DFT results

| formula | symmetry | method | remark | result | measured |
|---|---|---|---|---|---|
| CeHS | No. 194 | r²SCAN | - | average Bader volume of Ce 19.0 Å³; average Bader volume of H 7.7 Å³; average Bader volume of S 25.5 Å³ | - |
| Hf3O | No. 182 | r²SCAN | - | abs(CQ) for O 0.359 MHz; highest ν_NQR(O) 0.108 MHz | - |
| Zn9Ag2Zr | No. 166 | r²SCAN | - | average interband dielectric loss factor ε″ over the 800–2500 nm band 39 | - |
| Tc2ScHgO8 | No. 164 | r2SCAN+rVV10 | - | Tc spin moment magnitude (with SOC) 0.16 μ_B; net spin moment with SOC 0.84 μB per formula unit | - |
| Rb | Fm-3m | r²SCAN | - | real part of the relative permittivity at 633 nm -2.4; optical dielectric constant (imaginary part, 633 nm) 0.40 | - |
| Pd4YLaGe2 | No. 187 | r²SCAN | - | unscreened Drude plasma energy 5.16 eV; minimum Drude plasma frequency over polarization directions 3.53 eV; energy of the lowest-lying plasmon 13.01 eV; plasmonic figure of merit −ε′/ε″ at 633 nm 0.06; solar absorptance αs (opaque) 43 %; luminous transmittance of a 10 nm thick film 51 % | - |
| Ca2MgO2Br2 | I4/mmm | HSE06 | - | calculated smallest direct band-gap energy Eg,dir 5.82 eV; calculated Eg^SOC 5.53 eV | - |
| SnPO4 | No. 14 | r²SCAN | - | first-neighbor distance r(P–O) 1.52 Å; first-neighbor distance r(Sn–O) 2.01 Å | - |
| PbKAsCl6 | No. 149 | r2SCAN+rVV10 shifted to the HSE06 gap | - | refractive index perpendicular to the c axis at 589 nm 2.06; nc(589 nm) 2.01 | - |
| ReRb3Br2F6 | No. 12 | r²SCAN | - | Re spin moment magnitude (with SOC) 0.88 μ_B; net spin moment with SOC 1.94 μB per formula unit | - |
| Fe2CuSe4 | No. 227 | r²SCAN | - | real part of the relative permittivity at 633 nm 2.4; optical dielectric constant (imaginary part, 633 nm) 11 | - |
| defect chalcopyrite Ga2ZnTe4 | - | GW (G0W0@r2SCAN) | - | calculated smallest direct band-gap energy Eg,dir 2.22 eV; VBM quasiparticle weight Z 0.78; quasiparticle residue at the bottom of the conduction band 0.79; calculated Eg^SOC 1.81 eV; calculated direct band gap with SOC 1.94 eV | band gap = 1.35 eV (defect chalcopyrite, 298 K, structure uncertain), band gap = 1.35 eV (defect chalcopyrite, 298 K) |
| Au6ScY | No. 12 | r²SCAN | - | N_4d(EF) of Y in states/(eV·Y atom) 0.75; N_3d(EF) of Sc in states/(eV·Sc atom) 0.84; N_5d(EF) of Au in states/(eV·Au atom) 0.072 | - |
| Ga3Pd2IrMg3 | No. 189 | r²SCAN | - | enthalpy of formation -0.56 eV atom⁻¹ | - |
| Pt | No. 166 | HSE06 | - | calculated band-gap energy 0.00 eV | Pt (Fm-3m): band gap = 0 eV (a metal, no gap) |
| Sc2Ge5 | Pmmn | r²SCAN | metallic, and in good metals electrons carry most of the heat | B/G 1.44; longitudinal sound velocity vL 5.32 km/s; speed of sound (transverse waves) 3.20 km/s; average sound velocity 3.54 km/s; Debye temp. 399 K; lower limit of lattice thermal conductivity 0.94 W/mK | - |